{"compound": "AlGa₂N₃", "space_group": "Imm2, no. 44", "experiment": "AlGa2N3 (alloy, P63mc): band gap = 4.09 eV (film, photoluminescence peak)", "method": "LDA", "calculated widest DOS gap near the Fermi level E_F [eV]": 2.626, "calculated E_gap (HOMO-LUMO) [eV]": 2.626}
{"compound": "Ge₃Si", "space_group": "P1̄, no. 2", "system": "neutral silicon on the germanium site (site 1 of 3), supercell size: 32 atoms", "method": "HSE06@PBE", "calculated widest DOS gap near the Fermi level E_F [eV]": 1.020, "calculated E_gap (HOMO-LUMO) [eV]": 1.020}
{"compound": "C₂HfSi", "space_group": "P3m1, no. 156", "system": "gallium-on-silicon substitution (site 3 of 3), on 1 of 9 sublattice sites", "method": "HSE03", "calculated widest DOS gap near the Fermi level E_F [eV]": 1.133, "calculated E_gap (HOMO-LUMO) [eV]": 0.000}
{"compound": "HfZr3O8", "space_group": "Pmm2", "system": "F substituting for O (site 6 of 6), 12.5% F", "method": "r2SCAN", "calculated widest DOS gap near the Fermi level E_F [eV]": 4.044, "calculated E_gap (HOMO-LUMO) [eV]": 0.000}
{"compound": "schafarzikite-type O₄Sb₂Zn", "method": "PBE0@PBE", "calculated widest DOS gap near the Fermi level E_F [eV]": 4.256, "calculated E_gap (HOMO-LUMO) [eV]": 4.256}
{"compound": "MgS₃Zn₂", "space_group": "P3m1, no. 156", "system": "tellurium-on-sulfur substitution (site 5 of 6), on 1 of 24 sublattice sites", "method": "PBE+D3(BJ)", "calculated widest DOS gap near the Fermi level E_F [eV]": 1.828, "calculated E_gap (HOMO-LUMO) [eV]": 1.828}
{"compound": "As₂Ga₄PSb", "space_group": "I4̄, no. 82", "method": "LDA", "calculated widest DOS gap near the Fermi level E_F [eV]": 0.328, "calculated E_gap (HOMO-LUMO) [eV]": 0.328}
{"compound": "N₂SiZn", "space_group": "R3̄m, no. 166", "system": "neutral silicon on the zinc site, supercell size: 28 atoms", "method": "HSE06@PBE", "calculated widest DOS gap near the Fermi level E_F [eV]": 2.327, "calculated E_gap (HOMO-LUMO) [eV]": 1.347}
{"compound": "Mg₄Se₃Te", "space_group": "P4̄3m, no. 215", "system": "neutral interstitial magnesium, supercell size: 32 atoms", "method": "HSE06@PBE", "calculated widest DOS gap near the Fermi level E_F [eV]": 1.789, "calculated E_gap (HOMO-LUMO) [eV]": 1.257}
{"compound": "AlGaO₃", "system": "mercury-on-gallium substitution in a sheet, on 1 of 7 sublattice sites", "method": "HSE06", "calculated widest DOS gap near the Fermi level E_F [eV]": 2.426, "calculated E_gap (HOMO-LUMO) [eV]": 0.373, "total spin magnetic moment of the cell [μ_B]": 1, "largest atomic spin magnetic moment [μ_B]": 0.177}
{"compound": "AsIn₄P₃", "space_group": "I4̄2m, no. 121", "system": "neutral arsenic vacancy, supercell size: 32 atoms", "method": "r2SCAN", "calculated widest DOS gap near the Fermi level E_F [eV]": 0.646, "calculated E_gap (HOMO-LUMO) [eV]": 0.000}
{"compound": "AlAs₂Ga₁₀InP₁₀", "space_group": "P1, no. 1", "method": "PBE", "calculated widest DOS gap near the Fermi level E_F [eV]": 0.546, "calculated E_gap (HOMO-LUMO) [eV]": 0.546}